First-principles data

Q: What does evGW0 from PBE give for KPtTlH6 (F-43m, cubic)?
A: The minimum direct band gap (evGW0) is 4.58 eV.

Q: What does evGW0 from PBE give for Ca2PCl (R-3m)?
A: The minimum direct band gap (evGW0) is 3.06 eV.

Q: What does evGW0 from PBE give for RbSnClF2 (Cm, monoclinic)?
A: The minimum direct band gap (evGW0) is 6.18 eV.

Task: estimate the evGW0 from r2SCAN result for TaOCl2 (C2/m, monoclinic).
Answer: minimum direct band gap (evGW0) 2.68 eV

Q: What does evGW0 from r2SCAN give for K2PdBrF3 (Amm2)?
A: The minimum direct band gap (evGW0) is 4.62 eV.

Q: What does evGW0 from PBE give for half-Heusler ZrIrSb?
A: The minimum direct band gap (evGW0) is 2.07 eV.
In the lab, ZrIrSb (F-43m) shows a smallest direct gap of 1.9 eV (powder, diffuse reflectance).

Task: estimate the evGW0 from PBE result for LiBPO4F (Cc, monoclinic).
Answer: minimum direct band gap (evGW0) 11.13 eV

Q: What does evGW0 from r2SCAN give for Li3Al2H8(BH4) (P21)?
A: The minimum direct band gap (evGW0) is 9.49 eV.

Task: estimate the evGW0 from PBE result for Ca2PbCl6 (P-6, hexagonal).
Answer: minimum direct band gap (evGW0) 5.85 eV

Task: estimate the evGW0 from r2SCAN result for Rb2ZrBr6 (Fm-3m, cubic).
Answer: minimum direct band gap (evGW0) 5.49 eV

Q: What does evGW0 from r2SCAN give for Cs2NaVTe4 (C2, monoclinic)?
A: The minimum direct band gap (evGW0) is 2.21 eV.